First-principles data

rhenium germanide ReGe₂ (space group C2/m), (100) surface, 8.0 Å film by r2SCAN+D3(BJ) (remark: doubtful: it includes the strain energy of another functional's geometry) -> surface energy σ 2.01 J/m²
C₅Si₃ (space group P4̄3m) by revTPSS -> calculated widest gap in the density of states around EF 1.199 eV, calculated HOMO-LUMO energy gap ΔEHL 1.199 eV
Pt3Ag2 (space group C2/m) by PBEsol -> compression modulus 206 GPa
Al₃As₂GaPSb (space group Cm) by GFN1-xTB (tight binding) -> arithmetic mean of the Voigt and Reuss shear moduli 26.62 GPa, E_Hill 69.59 GPa, max. Γ phonon freq. (computed cell) 383.4 cm^-1, energy of mixing ΔE_mix (reference states: Ga₄PAs₂Sb and Al₄PAs₂Sb, both in space group P4̄2m) -25.88 meV per atom, νH 0.307, empirically predicted hardness HV 4.019 GPa
S₂SeTi₃ (space group Cm), substitutional hafnium impurity at the titanium site (Hf_Ti) (next to 3 S and 3 Se), 1 in 18 by PBE -> density of states within about 0.4 eV of the Fermi energy 0.325 states/eV per atom
GeSi4C (space group Cm), B substituting for C, 1 in 6 by GFN1-xTB (tight binding) -> density of states within about 0.4 eV of the Fermi energy 0.118 states/eV per atom
ThSi2-type barium digermanide (space group I4₁/amd) by PBEsol -> a-axis length 4.732 Å, c-axis length 14.64 Å, density 5.724 g/cc, mean nearest-neighbour distance 2.772 Å, shortest nearest-neighbor distance 2.462 Å [observed: a = 4.755, c = 14.731 Å (diffraction), density = 5.6 g/cm³ (alpha-ThSi2 type, high-pressure phase, measured density)]
TiP-type hafnium phosphide (space group P6₃/mmc), substitutional sulfur impurity at the phosphorus site (S_P) (site 2 of 2), 1 in 16 by PET-OMat-S (machine-learned potential) -> energy of substitution 0.11 eV
Ba₄HfO₁₂Pb₂Zr (space group I4/mmm) by SevenNet-l3i5 (machine-learned potential) -> arithmetic mean of the Voigt and Reuss shear moduli 75.08 GPa, E_Hill 188.0 GPa, max. Γ phonon freq. (computed cell) 730.0 cm^-1
MgO (space group Fm-3m), (110) surface, 9.0 Å film by HSE06@PBE -> electron affinity χ 2.40 eV [observed: MgO (Fm-3m): electron affinity = 0.85 eV]
AgNO2 (space group Imm2), sheet, 3 layers by r2SCAN+D3(BJ) -> cleavage energy Ecl 0.62 J/m²
magnesium zinc telluride MgZn₄Te₅ (space group Cm), neutral vacant zinc site (Vac_Zn) (site 1 of 4), 30-atom cell, from the pure elements by LDA (remark: doubtful: it includes the strain energy of another functional's geometry) -> formation enthalpy 2.41 eV
zircon-type hafnium orthosilicate(110) surface, 7.0 Å film by PBE -> valence band maximum below the vacuum level 7.82 eV
Nb (niobium metal) (space group Im3̄m), (111) surface, 5.7 Å film by optB88-vdW -> work function φ 3.85 eV [observed: work function = 4.36 eV (bcc, single crystal, (111) face)]
CoGePtSi (space group P2₁) by PBE -> volume per atom 13.9 Å³/atom
sylvite (potassium chloride), (001) surface, 12.5 Å film by PBE+D3(BJ) -> calculated smallest direct gap 5.053 eV [observed: bulk KCl (rock-salt, Fm-3m): band gap = 8.5 eV (approximate)]
CoNiAl₂ intermetallic (space group P2₁) by r²SCAN -> formation energy per atom -0.49 eV per atom
CsCl-type RuTi by r²SCAN -> formation energy per atom -0.85 eV per atom [observed: formation enthalpy = -154 kJ/mol (calorimetry)]
Ca4P2O (space group I4/mmm), (100) surface, 9.0 Å film by PBE+D3(BJ) (remark: doubtful: it includes the strain energy of another functional's geometry) -> surface energy σ 1.07 J/m²
Sb₂SeTe₂, atomically thin sheet by PBEsol (remark: doubtful) -> electron affinity χ 4.67 eV
Mg₂N₆Si₃Zn (space group P31m) by PBEsol (remark: doubtful: it includes the strain energy of another functional's geometry) -> energy of mixing ΔE_mix (reference states: ZnSiN₂ and MgSiN₂, both in space group P3m1) -7.652 meV per atom
Br₄F₂Mg₃(100) surface (space group I4/mmm), 11.8 Å film by PBE -> valence band maximum below the vacuum level 7.25 eV
Fe₃Co₂Ni intermetallic (space group P4/mmm), neutral vacant nickel site (Vac_Ni), 24-atom cell, from the pure elements by MACE-MPA-0 (machine-learned potential) -> formation enthalpy 1.42 eV
S₃SeW₂ (space group Cm) by PBE+D3(BJ) -> total (electronic + ionic) dielectric constant 12.2
alpha-cobalt(0001) surface, 14.1 Å film by r²SCAN -> surface energy σ 2.26 J/m² [observed: Co (β (HCP), P63/mmc): mean surface energy = 2.1 J/m²]
HfTiZr2O8 (space group C222) by PBE -> one-third of the trace of the high-frequency dielectric tensor 4.835
HfGeO₄ (hafnium germanate) (space group Cmmm), (100) surface, 6.5 Å film by PBEsol -> calculated smallest direct gap 1.738 eV
Al₂O₇Si₂(001) surface (space group C2/c), 4.4 Å film by HSE06@PBE -> electron affinity χ 2.10 eV
orthorhombic perovskite barium plumbate, neutral vacant lead site (Vac_Pb), 30-atom cell, from the pure elements by r²SCAN -> formation enthalpy 8.45 eV
Ba2Ag2CS (space group P-6m2) by PBEsol -> density of states within about 0.4 eV of the Fermi energy 0.207 states/eV per atom
hafnium niobium aluminum carbide Hf₃Nb₃Al₂C₄ (space group P3̄m1) by PBE -> a-axis length 3.214 Å, c-axis length 19.36 Å
Pt₃In₇ intermetallic (space group Im3̄m), neutral platinum on the indium site (Pt_In) (7-fold site), 40-atom cell, In-rich by PBEsol -> formation enthalpy 2.49 eV